We ran PBEsol on WPd3Cu2 [P4/mmm, no. 123] and found that its formation energy is -0.09 eV per atom.
We ran HSE06 on La4SnS3 [I4/mmm, no. 139] and found that its elastic Debye temperature θ_D is 290.6 K.
When Cs2ZnF4 [I4/mmm, no. 139] is calculated with B3PW91, the theoretical E_g is 7.11 eV.
When unstrained SnO2 (P42/mnm) is measured, the volume is 11.91 Å³/atom (diffraction). When cassiterite (tin dioxide) (ε_biax = +2% in the (100) plane) is calculated with rigid-ion Morse (force field), the atomic volume is 12.2 Å3/atom.
We ran r2SCAN on NiAu [P4/nmm, no. 129] (under 8 GPa pressure) (remark: doubtful: two programs disagree under PBEsol) and found that its lattice parameter along the a axis is 2.834 Å, its c-axis lattice parameter is 6.716 Å and its first-shell Ni bond distance (max.) is 2.932 Å.
In the lab, HfO2 (phase not stated) shows a band gap of 5.8 eV (approximate value). When o-hafnium oxide [Pca21, no. 29] is calculated with SCAN+rVV10, the theoretical E_g is 4.91 eV.
When Au3Al [P-6m2, no. 187] is calculated with LDA, the theoretical E_g is 0.00 eV.
When LuPdSi [P63/mmc] is calculated with N12, the C44 is 71.89 GPa, the ν_H is 0.283, the longitudinal wave speed c_L in a polycrystal is 4.742 km s⁻¹, the S-wave velocity of the polycrystalline material is 2.608 km s⁻¹ and the elastic Debye temperature θ_D is 333.2 K.
We ran PBEsol on Zn3Si [Pmmm, no. 47] and found that its formation energy is 0.15 eV per atom.
We ran r2SCAN on Ga4Pb [I4/m] and found that its atomic volume is 20.7 Å3/atom.
In experiments on Mn3Ga (I4/mmm), the ordered moment is 2 μB (powder, for Mn, neutron diffraction). When tetragonal Mn3Ga is calculated with TASK, the electronic DOS in a window of about ±0.2 eV centered on the Fermi energy is 0.412 states/eV per atom, the average Fermi velocity is 4.334 10⁵ m/s, the electron spin polarization in an energy window around E_F is 10.93 % and the maximum spin magnetic moment on a single atom is 3.948 Bohr magnetons.
We ran PBEsol on ordered KLaS0.5Se1.5 [P3m1, no. 156] and found that its isotropic shear modulus μ (Hill approximation) is 20.26 GPa, its Young's modulus E in the Hill approximation is 51.06 GPa, its C11 is 70.73 GPa, its C12 is 24.54 GPa and its C13 is 19.75 GPa.
We ran vdW-DF-cx on NbWSe2Te2 [P-6m2, no. 187] (remark: doubtful: it includes the strain energy of another functional's geometry) and found that its formation energy is -0.43 eV per atom.
When BaPdO3 [P63mc, no. 186] is calculated with HSE06, the theoretical lowest direct bandgap is 3.534 eV.
When NiPtPd8Bi2 [C2/m, no. 12] (under 6 GPa pressure) is calculated with PET-MAD-S 1.6 (machine-learned potential) (remark: without LO-TO splitting), the top zone-centre optical mode is 206 cm^-1.
We ran SCAN+rVV10 on HfZr2Ir6Pt3 [C2/m] and found that its atomic volume is 15.0 Å3/atom.